With r²SCAN, we obtain for K3Au3H4F2 in Cm a volume of 21.2 Å³ per atom.
With GGA-PBEsol, we obtain for YNiZn₄ in R3m (remark: without LO-TO splitting) a highest zone-center phonon of 284 cm⁻¹.
Calculations on HfNbRuZn in I4/mmm with GGA-PBEsol yield a bulk modulus of 172 GPa.
Calculations on Cd₂Sn₂AsBiSb₂ in C2 (on the lattice of Zn2Sn2AsBiSb2) with HSE12s yield a theoretical band gap of 0.29 eV.
With AM05, we obtain for Cs₃Ag₂Cl₂Br₃ in I4/mmm (+2% uniaxial strain along [110]) a theoretical smallest direct gap of 2.414 eV.
With rev-vdW-DF2, we obtain for Ge₃P₄ in Fd3̄m a formation energy of 0.24 eV per atom.
With MN15, we obtain for BaSO4 in Cmcm a theoretical band gap of 8.81 eV.
With GGA-PBEsol, we obtain for NiAs-type ScTe in P63/mmc (+2% uniaxial strain along [1-100], other dimensions held) (remark: doubtful) a mean Fermi velocity of 3.008 10⁵ m/s.
With rMS-RPBEl, we obtain for LaYAl₂ in P4/mmm (remark: doubtful) a mean Fermi velocity of 4.586 10⁵ m/s.
With GGA-PBEsol, we obtain for LaY3 in P-6m2 a resistivity times mean free path, ρλ (mean over directions) of 13.82 10⁻¹⁶ Ω m², a resistivity times mean free path, ρλ (in the basal plane) of 15.93 10⁻¹⁶ Ω m², a resistivity times mean free path, ρλ (along c) of 10.93 10⁻¹⁶ Ω m², a Poisson's ratio (Hill average) of 0.275, a longitudinal speed of sound in a polycrystal of 3.470 km/s and a transverse speed of sound in a polycrystal of 1.932 km/s.
With TM, we obtain for half-Heusler YPtSb a volume of 23.3 Å³ per atom. In experiments on it, the volume is 23.05 Å³/atom (diffraction).
Calculations on Tl₂Au₂Se₃S in Amm2 (+1.2% uniaxial strain along [010]) with revTPSS yield a density of states within about 0.2 eV of the Fermi level of 0.065 states/eV per atom.